First-principles data

According to HSE, tetragonal Cd1 N2 Si1 (I-42d, No. 122) ((001) in-plane biaxial strain of +2.4%, no out-of-plane cell relaxation) has a mean distance to the closest neighbouring atom of 1.909 Å, a shortest center-to-vertex distance in the Cd coordination polyhedron of 2.331 Å and a d_max from Cd to its first coordination shell of 2.331 Å. According to LDA, orthorhombic Ga3 In3 P1 Sb5 (Pmm2, No. 25) (remark: doubtful: it includes the strain energy of another functional's geometry) has an E_f of 0.02 eV/atom. According to r²SCAN, tetragonal Al1 Co2 Ga1 Ta8 (P422, No. 89) ((001) biaxial strain, ε = -3%) has an out-of-plane strain normal to (001) of 1.965 %. According to MACE-MPA-0 (machine-learned potential), orthorhombic MnCoSi (-1% uniaxial strain parallel to [010]) has a total energy per atom referenced to zero strain of 0.404 meV per atom and a uniaxial stress (+ tensile, − compressive) of -1.064 GPa. At the GGA-PBEsol level, monoclinic Br2 Hf1 I4 In2 (C2/m, No. 12) shows a volume of 35.5 Å3/atom. At the GGA-PBEsol level, MgYAg2 (P4/mmm) shows a volume of 20.5 Å3/atom. According to LDA, In3Se2S (P3m1) has a volume of 26.7 Å3/atom. At the LDA (VWN) level, cubic Ga1 Mn1 Nb1 Ru1 (F-43m, No. 216) shows a calculated energy band gap of 0.00 eV. According to HSE, Ca3MgMo4O16 (C2) (+4.5% shear strain between [001] and [010]) has a calculated minimum direct band gap of 4.356 eV. According to GGA-PBEsol, rhombohedral Er1 Rb1 S2 (R-3m, No. 166) (P = 6 GPa) has an a of 3.858 Å, a cell parameter along the c axis of 21.86 Å, a crystal density of 5.601 g/cc, a mean distance to the closest neighbouring atom of 2.773 Å, a shortest center-to-vertex distance in the Er coordination polyhedron of 2.654 Å and a d_max from Er to its first coordination shell of 2.654 Å. When Er1 Rb1 S2 (R-3m) at ambient pressure is measured, a = 4.026, c = 22.802 Å (293 K, diffraction). At the r²SCAN level, trigonal Al5 As1 Ga1 P5 (P3m1, No. 156) shows a volume of 20.8 Å3/atom. At the r²SCAN level, tetragonal Hf1 O6 Si1 Zr1 (I4mm, No. 107) shows a reciprocal of the direction-averaged inverse hole effective mass of 1.022 m0. At the MACE-MPA-0 (machine-learned potential) level, orthorhombic Lu2 O7 Ta1 Y1 (Cmcm, No. 63) shows a volume of 13.0 Å3/atom. At the PET-OMat-S (machine-learned potential) level, cubic As3 Bi1 Pu4 (Pm-3m, No. 221) shows a GH of 37.81 GPa, a Young's modulus (Voigt–Reuss–Hill average) of 95.05 GPa, an elastic stiffness c11 of 175.0 GPa, an elastic stiffness c12 of 10.26 GPa, an elastic stiffness c44 of 21.08 GPa and a Voigt-Reuss-Hill Poisson ratio ν_VRH of 0.257. At the PET-OMat-S (machine-learned potential) level, Zr3HfCN3 (P4/mmm) shows an E_f of -1.63 eV/atom. At the HSE level, trigonal Al1 Ga4 In1 N6 (P3, No. 143) (-1.5% axial strain along [0001] at fixed cross-section) shows an energy at which optical absorption first reaches 10 per micrometre of 4.234 eV, an optical reflectance for 589 nm light of 15.13 %, a n at 589 nm of 2.273, a k at 589 nm of 0.000, a n at 193 nm of 2.774 and a k at 193 nm of 0.748. According to r²SCAN, Cu2LaYS4 (I-4m2) has an E_f of -1.42 eV/atom. According to r²SCAN, A15 V3Sn (Pm-3n) has an E_f of -0.11 eV/atom. Measurements on it find a formation enthalpy of -66.9 kJ/mol, or -0.173 eV/atom (cubic, 298 K). At the HSE level, Nb7Ru (Im-3m) shows an E_f of -0.15 eV/atom. According to LDA, Ta2Ti2Cu3 (P3m1) has a near-Fermi-level density of states (DOS, window half-width ≈ 0.2 eV) of 1.079 states/eV per atom. According to LDA, trigonal Mo1 Nb2 O6 (P-31m, No. 162) has a near-Fermi-level density of states (DOS, window half-width ≈ 0.2 eV) of 0.703 states/eV per atom. At the rVV10 level, monoclinic Mo1 Se2 (C2/m, No. 12) ((100) in-plane biaxial strain of +2.25%, no out-of-plane cell relaxation) shows a total energy per atom referenced to zero strain of 12.94 meV per atom and an average in-plane stress (tensile positive) of 4.089 GPa. At the r²SCAN level, tetragonal Au3 Er1 Li2 (P4/mmm, No. 123) (using the LaLi2Au3 cell parameters) shows a near-Fermi-level density of states (DOS, window half-width ≈ 0.2 eV) of 1.032 states/eV per atom, a near-EF spin polarization of -68.83 % and a max. atomic spin moment ms of 2.511 μ_B. At the AM05 level, tetragonal O3 Pb1 Sn1 (P4/mbm, No. 127) shows an E_f of -1.42 eV/atom. At the DD-PBE0 level, Na2InAlSe4 (I-4) shows a calculated energy band gap of 3.21 eV. According to r²SCAN, cubic Al2 Cu1 O4 (Fd-3m, No. 227) (+1% uniaxial strain parallel to [001]) has a near-Fermi-level density of states (DOS, window half-width ≈ 0.4 eV) of 0.398 states/eV per atom, a near-EF spin polarization of -96.87 %, a max. atomic spin moment ms of 0.668 μ_B, a total energy per atom referenced to zero strain of -0.802 meV per atom and a uniaxial stress (+ tensile, − compressive) of -0.830 GPa. According to GGA-PBEsol, monoclinic Ni5 Ti1 (C2/m, No. 12) has a near-Fermi-level density of states (DOS, window half-width ≈ 0.2 eV) of 1.032 states/eV per atom. According to GGA-PBEsol, orthorhombic Be1 Cu2 Ge1 S4 (Aem2, No. 39) (remark: doubtful: it relaxed to a cell whose proportions differ from the given one's by over 8%) has a median energy of optical transitions of 4.423 eV and an energy relative to the I-4 ordering of 14.16 meV per atom. According to optB88-vdW, AlAsSiS (P3m1) (-0.5% biaxial strain in the (0001) plane) has an effective mass of electrons of 0.56 m0. At the PET-OMat-S (machine-learned potential) level, cubic Mn1 Ni3 S4 (P-43m, No. 215) shows a volume of 17.2 Å3/atom. At the WC level, tetragonal Al2 Co1 Fe1 (P4/mmm, No. 123) shows an E_f of -0.49 eV/atom. At the DD-RSH-CAM level, rhombohedral Al5 Ga1 In1 Sb7 (R3m, No. 160) shows a calculated minimum direct band gap of 0.967 eV.